crystal, space group, system, functional, remark, result, measured
BaMn2Bi2, I4/mmm, "(100) facet, 4.5 Å film", DFT (r2SCAN), not the ground state, average DOS within approximately ±0.2 eV of the Fermi level 0.615 states/eV per atom; spin polarization near the Fermi level -23.64 %; max. atomic spin moment m_s 3.889 Bohr magnetons, -
Fe10O11, P-1, -, DFT (r2SCAN), not the ground state, a 5.130 Å; unit-cell parameter b 6.620 Å; c-axis length 6.832 Å, -
HfTi3Al2, P-3m1, "point defect Nb_Hf, 1 in 6", r²SCAN+SOC, -, average DOS within approximately ±0.4 eV of the Fermi level 0.903 states/eV per atom, -
AuBiOS, Cmme, "neutral point defect H_i, 32-atom cell", DFT (LDA), -, average DOS within approximately ±0.4 eV of the Fermi level 0.101 states/eV per atom, -
γ′-Co4N, -, -, DFT (LDA), -, average DOS within approximately ±0.4 eV of the Fermi level 1.288 states/eV per atom; spin polarization near the Fermi level -62.86 %; max. atomic spin moment m_s 1.843 Bohr magnetons, "Co4N (Pm-3m): ordered moment 1.48 μB (film, for Co, 300 K, XMCD)"
HPN2, P2_12_12_1, "neutral point defect v_N (3-fold site), 32-atom cell, from the pure elements", DFT (PBEsol), -, defect formation energy 3.21 eV, -
Mo3Al8, C2/m, "(100) facet, 4.5 Å film", hybrid DFT (HSE06), -, WF 3.95 eV, -
YbSi3, I4/mmm, "neutral B interstitial, 64-atom cell", DFT (PBEsol), -, average DOS within approximately ±0.4 eV of the Fermi level 0.755 states/eV per atom, -
eta-Ti3N2, R-3m, "(11-20) surface, 6.0 Å film", DFT (PBEsol), -, average DOS within approximately ±0.2 eV of the Fermi level 0.764 states/eV per atom, -
Ca3ZrPd4, P4/mmm, "(110) facet, 9.6 Å film", hybrid DFT (HSE06), -, calculated bandgap 0.00 eV, -
tetragonal KN3, I4/mcm, -, DFT (PBEsol), -, volume 16.2 A^3/atom, volume 16.62 Å³/atom (diffraction)
TaNb2Mo3, Amm2, "(010) facet, 4.8 Å film", HSEsol, -, calculated bandgap 0.00 eV, -
CoPdNi3, Cm, -, DFT (PBEsol), -, average DOS within approximately ±0.4 eV of the Fermi level 1.353 states/eV per atom; spin polarization near the Fermi level -61.59 %; max. atomic spin moment m_s 1.718 Bohr magnetons, -
Mg2ZrO4, C2/m, "(010) facet, 5.0 Å film", r²SCAN+rVV10, -, EA 2.96 eV, -
Ir3Cu, C2/m, "neutral point defect v_Ir (next to 4 Cu and 8 Ir), 36-atom cell, Ir-rich", DFT (r2SCAN), -, defect formation energy 1.84 eV, -
Nb2Mn3Al, P6_3/mmc, -, optB88-vdW, -, net magnetization 0.34 Bohr magnetons per atom, -
Na2CdSiSeS3, Cm, -, HSEsol, -, CBM effective mass 0.27 m_0, -
Nb2Mn3Ge, R-3m, -, revTPSS, -, average DOS within approximately ±0.4 eV of the Fermi level 1.008 states/eV per atom; spin polarization near the Fermi level 34.78 %; max. atomic spin moment m_s 1.409 Bohr magnetons, -
Ba2TiS3Se, Immm, "(010) facet, 7.3 Å film", HISS, -, calculated E_g (direct) 1.292 eV, -
HfCo2Al5, I4/mmm, "(100) facet, 9.8 Å film", N12, -, WF 4.27 eV, -
Ir3Si, I4/mcm, "point defect Hf_Ir (13-fold site), 1 in 24", hybrid DFT (HSE06), -, ΔE_sub -1.42 eV, -
ScCoP, Pnma, "(010) facet, 7.4 Å film", HISS, -, calculated bandgap 0.73 eV, -
PbSn3S4, Pm, "point defect Br_S (site 3 of 4), 1 in 16", rVV10, -, ΔE_sub 0.24 eV, -
In2Al2AsSb3, Cm, "point defect P_As (next to 3 Al and 1 In), 1 in 6", PBE0, -, calculated widest band gap in the vicinity of the Fermi level 0.823 eV; calculated HOMO-LUMO gap 0.823 eV, -
TiNbAl4, Pm, -, DFT (PBEsol), -, average DOS within approximately ±0.4 eV of the Fermi level 0.441 states/eV per atom, -
Ta6Mo5Co, Immm, "(001) surface, 6.7 Å film", WC, -, WF 4.60 eV, -
B19 MoPt, -, -, PET-OMAD-S (machine-learned potential), -, volume 14.9 A^3/atom, -
Ta6V7, R-3m, -, PET-OMat-S (machine-learned potential), without LO-TO splitting, highest Γ-point phonon frequency 332 1/cm, -
Li2Nb2Se3S, P3m1, "(11-20) surface, 5.2 Å film", HISS, doubtful: it includes the strain energy of another functional's geometry, E_surf 1.06 J/m2, -
AuInTe2, P21, -, PET-MAD-S 1.6+D3(BJ) (machine-learned potential), -, wavenumber of the lowest-lying optical phonon at the Brillouin zone centre (negative if imaginary) 34.65 1/cm, -
Mg14ZrNi, P-6m2, "neutral Mg vacancy (next to 12 Mg), 32-atom cell, from the pure elements", hybrid DFT (HSE06), doubtful: it includes the strain energy of another functional's geometry, defect formation energy 0.75 eV, -
CoMnVS4, Cm, -, LDA+SOC, -, average DOS within approximately ±0.4 eV of the Fermi level 0.615 states/eV per atom; max. atomic spin moment m_s 1.049 Bohr magnetons; largest orbital moment magnitude on any atom 0.009 Bohr magnetons, -